[r²SCAN] SrCuSb in P63/mmc, Ge substituting for Sb, 1 in 8: lattice constant a = 4.468 Å, lattice constant c = 8.971 Å, mean distance from the doped site to its 3 nearest neighbours = 2.438 Å, change in volume per atom = -1.206 %
[r²SCAN] AgAl5 in C2/m: lattice constant a = 14.72 Å, lattice constant b = 2.895 Å, lattice constant c = 4.792 Å
[RPBE] wurtzite InN in P6_3mc, (11-20)-oriented surface, thickness t = 8.8 Å: ionization energy = 5.15 eV
[PBE+D3(BJ)] Sn5S3Se7 in Cm, sheet, 2 layers (remark: doubtful): electron affinity = 5.30 eV
[PBE0@PBE] tetragonal AgGaS2, (110)-oriented surface, thickness t = 8.2 Å: calculated smallest direct gap = 3.426 eV; vs experimental value: bulk AgGaS2 (chalcopyrite, I-42d): band gap 2.68 eV
[PBE] B2 MgAg in Pm-3m: density of states within about 0.4 eV of the Fermi level = 0.299 states/eV per atom
[r²SCAN] LaNi2Ge2 in I4/mmm, (100)-oriented surface, thickness t = 8.3 Å: density of states within about 0.2 eV of the Fermi level = 0.583 states/eV per atom
[SevenNet-l3i5+D3(BJ) (machine-learned potential)] LaY3O4I4 in I4mm: volume = 24.2 Å³/atom
[PBE] Ni2GeSi in P2_1/m: lattice constant a = 5.296 Å, lattice constant b = 3.403 Å, lattice constant c = 5.764 Å, density = 6.973 g/cm³, mean distance to the nearest neighbour = 2.317 Å, β of the conventional cell = 90.04 °
[PBE+D4] BaCa2S3 in P-3m1, (11-20) surface, 4.1 Å film: calculated band gap = 2.88 eV
[SevenNet-l3i5 (machine-learned potential)] Mn3Ge in P6_3/mmc, (0001)-oriented surface, thickness t = 6.2 Å: surface energy = 1.81 J/m2
[rVV10] BiSbSe2Te in R3m, atomically thin sheet, 1-layer: hole mass (harmonic mean over directions) = 0.507 m_e
[PBE] SnGe2Te3 in Cm, (010)-oriented surface, thickness t = 4.3 Å: ionization energy = 4.62 eV
[PBEsol] Mg6S5Se in P3m1, neutral S vacancy defect (v(S)) (site 2 of 5), 36-site supercell, all Δμ = 0 relative to the elemental phases: defect formation energy = 4.22 eV
[MACE-MPA-0+D3(BJ) (machine-learned potential)] chalcopyrite CuInSe2 in I-42d, Cd on the In site (Cd(In)), 1 of 8 replaced: substitution energy = 0.07 eV
[PET-OMat-S (machine-learned potential)] In3PAsSb in Cm, neutral In vacancy (next to 2 As, 1 P and 1 Sb), 36-atom cell, from the pure elements: defect formation energy = 2.83 eV
[PBEsol] Na14Mn2O9 in P-3: energy of formation = -1.25 eV/atom
[PBE] MgBe3O4 in Cm: calculated band gap = 5.49 eV
[r²SCAN+D3(BJ)-ATM] SnSiO4, thin (010)-oriented layer, ~10 Å slab cut parallel to {110} of the tetragonal parent structure, with S occupying the outermost O sites: calculated band gap = 0.00 eV
[PBEsol+D3(BJ)] NaInTe2 in I4/mcm, (101)-oriented surface, thickness t = 8.1 Å: calculated smallest direct gap = 1.141 eV
[LDA] Mn2IrPt in C2/m (remark: not the ground state): net moment = 0.62 μB/atom
[PBEsol] Pb4HfNbTi2O12 in Amm2 (remark: doubtful): density of states within about 0.4 eV of the Fermi level = 0.197 states/eV per atom
[LDA] Sc3In2N5 in R-3m: energy of formation = -1.34 eV/atom
[PBEsol] pyrite-type ZnSe2 in Pa-3: lattice constant a = 6.233 Å, density = 6.124 g/cm³, mean distance to the nearest neighbour = 2.458 Å, shortest distance between two atoms = 2.379 Å; vs experimental value: a = 6.293 Å